Simulation summary

r²SCAN run on calcite-type AlBO3 (R-3c), neutral B vacancy finished: change in total supercell magnetisation on introducing a vacancy = 3 Bohr magnetons
GGA-PBE run on (111) antifluorite Rh2P surface finished: vacuum work function = 4.67 eV
r²SCAN run on Sc3MgRu2 (P4/mmm) finished: formation energy per atom = -0.49 eV per atom
Quantum ESPRESSO (PBE, charged gate) run on CCH|Si3|H at +1.5% strain with 11×10¹² electrons per cm² finished: Stark shift of E_g = 14 meV
Our DFT code (r2SCAN) run on type-A NiSi2/Si interface with 1/3 ML of Al in plane 2 and a doping concentration of 3 × 10²⁰ cm⁻³ finished: electron barrier height = 0.854 eV, depth of E_F in the slab's own bands = 0.094 eV, decimal logarithm of the specific contact resistivity ρ_c on the p-doped semiconductor = -9.24 Ω cm²
PBE hop and exchange barriers with kinetic Monte Carlo run on Cu on Pd(100) at −2% strain, at 365 K and 0.5 ML/s finished: fraction of atoms intermixed into the seed by exchange = 0.0 %
HSE06 run on BiTh2N2 (I4/mmm) finished: volume = 23.2 Å³ per atom [observed: volume 22.62 Å³/atom (diffraction)]
r²SCAN run on LiNb2Se4 (P-3m1) finished: density = 5.88 g/cc, decomposition energy (negative if stable) = 20 meV/atom, E_coh = 4.63 eV per atom, D(E_F) = 0.46 per eV per atom
r²SCAN run on Ti2Be2C3 (R-3m) finished: net magnetic moment μ = 0.00 μB/atom
r²SCAN run on LaBN2 (R-3c), V(N)^0 defect, at the N-rich extreme finished: ΔE_f = 4.48 eV
GGA-PBE run on YZrSb (P4/nmm) finished: volume = 25.5 Å³ per atom
r2SCAN+rVV10 run on c-ZrO2 finished: volume = 10.9 Å³ per atom [observed: volume 10.99 Å³/atom (diffraction)]
VASP (HSE06) run on ⅔ F + ⅓ Cl on the Si face of 3C-SiC(111) at +2% strain finished: IE = 8.18 eV
HSE06 (33% exact exchange in cubic BN) defect energies in mass action run on germanium-doped BP containing 40 mol% BAs, with a dopant concentration of 10^16.8 cm⁻³, after growth in 10^−3 bar of hydrogen at 850 °C and anion share 0 followed by annealing at 575 °C (remark: in holes, at the solubility limit) finished: log10 of the doping limit per cubic centimeter = 17.15
r2SCAN+rVV10 run on (010) HgSeSO7 surface (P2_1/c) finished: ionisation potential from a semi-local functional = 8.84 eV, electron affinity E_ea calculated with a semilocal XC functional = 6.20 eV
r²SCAN run on BeCo2O4 (P-3m1) finished: density = 5.57 g/cc, decomposition energy (negative if stable) = 51 meV/atom, E_coh = 5.27 eV per atom